Formula  Symmetry  Case  experiment  Theory  Remark  Result
Pb3HgSTe3  P3m1  -  -  PET-OMat-S (machine-learned potential)  -  E_form -0.25 eV/atom
NbZr3Si2Ge2  Pm  -  -  optB88-vdW  -  N(E) within ~0.2 eV of EF 0.446 states/eV per atom
hcp Tc  -  -  volume = 14.30 Å³/atom (diffraction)  PBE  -  cell volume per atom 14.4 Å^3/atom
Mg4HfSiO8  F-43m  -  -  LDA  -  bulk elastic modulus 167 GPa
CsInCl4  P42/nmc  (001) biaxial strain, ε = -0.75%  -  HSE06@PBE  -  calculated direct gap Eg,dir 5.229 eV
Mg3S2Te  P3m1  -  -  HSE06  -  calculated direct gap Eg,dir 2.114 eV
Sn3Sb2Te6  C2/m  (010) biaxial strain, ε = +0.5%  -  PBEsol  -  longest Te–X distance (X = first-shell neighbor) 3.185 Å; strain along the (010) plane normal -0.084 %
PbTiO3  Amm2  -  PbTiO3 (tetragonal, P4mm): highest zone-centre phonon = 794 cm⁻¹ (single crystal, A1(LO3) mode, Raman)  PBEsol  without LO-TO splitting  highest Γ-point phonon frequency 577 cm^-1
WReSSe3  -  two-dimensional structure  -  PBEsol  -  N(E) within ~0.2 eV of EF 0.405 states/eV per atom
La2TiO5  Pnma  +1% biaxial strain in the (010) plane  La2TiO5 (Pnma): a = 10.97, b = 3.93, c = 11.37 Å (diffraction, on the paper's own axes); unstrained La2TiO5 (Pnma): density = 5500 kg/m³  r²SCAN  -  a 11.14 Å; lattice parameter b 3.892 Å; c-axis length 11.55 Å; crystal density 5.381 g/cc; mean NN distance 2.082 Å; shortest Ti–neighbor distance in the first coordination shell 1.788 Å
NiWO4  P2/c  -2.4% uniaxial strain along [001]  -  mBJ  -  magnetic moment per atom 0.33 Bohr magnetons per atom
Li2BiAsO6  P4/m  -  -  LDA  -  cell volume per atom 10.7 Å^3/atom
NbCoTe2  -  two-dimensional structure  -  r²SCAN  -  calculated energy gap 0.00 eV
rock-salt AgCl  -  (111) biaxial strain, ε = -3%  unstrained AgCl (Fm-3m): volume = 21.33 Å³/atom (diffraction)  PBE+D3(BJ)  -  cell volume per atom 20.9 Å^3/atom
ordered Zr0.5Ti0.5SiO4  P321  ordered, space group P321, 100% unlike pairs  -  r²SCAN  -  cell volume per atom 19.4 Å^3/atom
Y3ScP4  Pm-3m  -  -  r²SCAN  -  aggregate compressional wave velocity VP 6.578 km/s; vt (polycrystal) 3.966 km/s; Debye temperature from elastic constants 466.1 K